{"compound": "Ag2GaIO6", "space_group": "R-3, No. 148", "method": "r2SCAN+rVV10", "bulk modulus [GPa]": 167}
{"compound": "La2LuB3N6", "space_group": "P-1, No. 2", "method": "r2SCAN+rVV10", "volume [Å³ per atom]": 11.8}
{"compound": "Ti5Co2Pd13", "space_group": "C2/m, No. 12", "method": "DFT-r2SCAN", "largest atomic moment [μB]": 1.65, "magnetisation [T]": 0.05, "size of the spin polarisation at Fermi level [%]": 76, "lead of parallel spins over the best other order [meV per magnetic atom]": 15}
{"compound": "Na4CdO3", "space_group": "P21/c, No. 14", "method": "r2SCAN+rVV10", "shear modulus [GPa]": 30, "Young's modulus [GPa]": 78}
{"compound": "PtMoO5", "space_group": "P21/c, No. 14", "method": "r2SCAN+rVV10", "formation energy [eV per atom]": -1.43}
{"compound": "Co4CuC4", "space_group": "P-3m1, No. 164", "method": "DFT-r2SCAN", "remark": "the magnetic order is undecided", "net magnetic moment [μB per atom]": 0.81}
{"compound": "SrCaMoO5", "space_group": "P21/c, No. 14", "method": "DFT-r2SCAN", "formation energy [eV per atom]": -2.81}
{"compound": "KNa2Sb", "space_group": "Fm-3m", "method": "DD-RSH-CAM with spin-orbit coupling", "theoretical excess of the least direct gap over the band gap by DD-RSH-CAM [eV]": 0.00}
{"compound": "MnAlN2", "space_group": "I-42d, No. 122", "method": "DFT-r2SCAN", "density [g/cm³]": 4.18, "energy above competing phases [meV/atom]": 189, "cohesive energy [eV/atom]": 5.02, "states at Fermi level [per eV per atom]": 0.09}
{"compound": "Cr3O8", "space_group": "P42/mcm, No. 132", "method": "r2SCAN+U", "largest atomic moment [μB]": 1.37, "magnetisation [T]": 0.00, "lead of parallel spins over the best other order [meV per magnetic atom]": -17}
{"compound": "TbMn2Al2C", "space_group": "P4/mmm", "method": "DFT-r2SCAN", "remark": "4f moments left out", "largest atomic moment [μB]": 2.60, "magnetisation [T]": 0.00, "size of the spin polarisation at Fermi level [%]": 0.00, "lead of parallel spins over the best other order [meV per magnetic atom]": -16.3}
{"compound": "MgCrF6", "space_group": "R-3, No. 148", "system": "ion: Li, by: interstitial, directions: 1", "method": "a learned potential (on structures that it relaxed and DFT didn't)", "migration barrier for interstitial Li along the easiest path, by a learned potential [eV]": 0.78}
{"compound": "W3MnCo4B4", "space_group": "Pm, No. 6", "method": "DFT-r2SCAN", "largest atomic moment [μB]": 2.78, "magnetisation [T]": 0.00, "size of the spin polarisation at Fermi level [%]": 0.00, "lead of parallel spins over the best other order [meV per magnetic atom]": -8}
{"compound": "CaNi3Se4", "space_group": "Cmcm, No. 63", "method": "DFT-r2SCAN", "density [g/cm³]": 5.97, "energy above competing phases [meV/atom]": 59, "cohesive energy [eV/atom]": 4.05}
{"compound": "Mn3RuGaSb5", "space_group": "Cmmm", "method": "r2SCAN+rVV10", "density [g/cm³]": 7.14, "energy above competing phases [meV/atom]": 199, "cohesive energy [eV/atom]": 3.48, "states at Fermi level [per eV per atom]": 0.47}
{"compound": "CrTiMoO6", "space_group": "P42nm", "method": "r2SCAN+U", "formation energy [eV per atom]": -2.53}
{"compound": "RbF", "space_group": "Cmcm, No. 63", "method": "DFT-r2SCAN", "volume [Å³ per atom]": 20.8, "experiment": "RbF (Fm-3m): volume 22.43 Å³/atom (diffraction)"}
{"compound": "TiV4CrGa2", "space_group": "P42/mcm", "method": "DFT-r2SCAN", "bulk modulus [GPa]": 121}
{"compound": "Zr2Mo2Si", "space_group": "C2/m, No. 12", "method": "DFT-r2SCAN", "net magnetic moment [μB per atom]": 0.00}
{"compound": "SrSO4", "space_group": "C2/c, No. 15", "method": "the learned potential PET-MAD, at its own relaxed structure and not DFT's", "volume in a learned potential, at its own relaxed structure [Å³ per atom]": 14.49, "formation energy in a learned potential, at its own relaxed structures [eV per atom]": -2.421, "energy above rivals in a learned potential, at its own relaxed structures [meV per atom]": 11, "experiment": "SrSO4 (Pnma): volume 12.78 Å³/atom (diffraction), formation enthalpy -1453.1 kJ/mol (298 K)"}
{"compound": "CaCuO2", "space_group": "I41/amd, No. 141", "method": "r2SCAN+U", "largest atomic moment [μB]": 0.59, "magnetisation [T]": 0.00, "lead of parallel spins over the best other order [meV per magnetic atom]": -25, "experiment": "CaCuO2 (P4/mmm): ordered moment 0.51 μB (for Cu)"}
{"compound": "TiFe4ZnSi2", "space_group": "P4/mmm, No. 123", "system": "(113)-oriented surface", "method": "DFT-r2SCAN", "work function [eV]": 4.40}
{"compound": "Y4AgGa3", "space_group": "Amm2, No. 38", "method": "DFT-r2SCAN", "density [g/cm³]": 5.79, "energy above competing phases [meV/atom]": 44, "cohesive energy [eV/atom]": 4.09, "states at Fermi level [per eV per atom]": 0.67}
{"compound": "AgCuPO4", "space_group": "P-1, No. 2", "method": "r2SCAN+rVV10", "largest atomic moment [μB]": 0.68, "magnetisation [T]": 0.00, "lead of parallel spins over the best other order [meV per magnetic atom]": -9}